Computed values

r2SCAN predicts that tetragonal CuNi2PbZn2 (P4/nmm) has an atomic volume of 15.2 Å^3/atom.

r2SCANh gives monoclinic Bi3O7Sr3 (P21/m) an atomic volume of 19.6 Å^3/atom.

r2SCAN gives tetragonal CoNaNb4Sc2 (P4/nmm) an atomic volume of 20.4 Å^3/atom.

r2SCAN+rVV10 gives 2H-NbS2 (P63/mmc) (no spin) an atomic volume of 19.4 Å^3/atom.

r2SCAN predicts that cubic H6LiRb2Sc (Fm-3m) has an atomic volume of 15.2 Å^3/atom.

r2SCAN+rVV10 predicts that cubic F6Mn2OSr2 (Fd-3m) has an atomic volume of 14.7 Å^3/atom.

r2SCAN+rVV10 predicts that orthorhombic HgO4S (Pmn21) has an atomic volume of 12.6 Å^3/atom. Experimentally, HgO4S (Pmn21) has a volume of 12.65 Å³/atom (diffraction).

HSEsol gives triclinic Ag15AlCd8Ge7MgSe32 (P1) an atomic volume of 25.8 Å^3/atom.

HSE06 gives T′-La2O4Pd an atomic volume of 14.7 Å^3/atom. Experimentally, it has a volume of 14.82 Å³/atom (diffraction).

PBEsol predicts that Na2Ti4O9 (C2/m) has an atomic volume of 11.5 Å^3/atom.

r2SCAN gives Cu2WTe2Se2 (Fmm2) an atomic volume of 27.1 Å^3/atom.

r2SCAN predicts that InAlBr4 (Pnna) has an atomic volume of 34.8 Å^3/atom.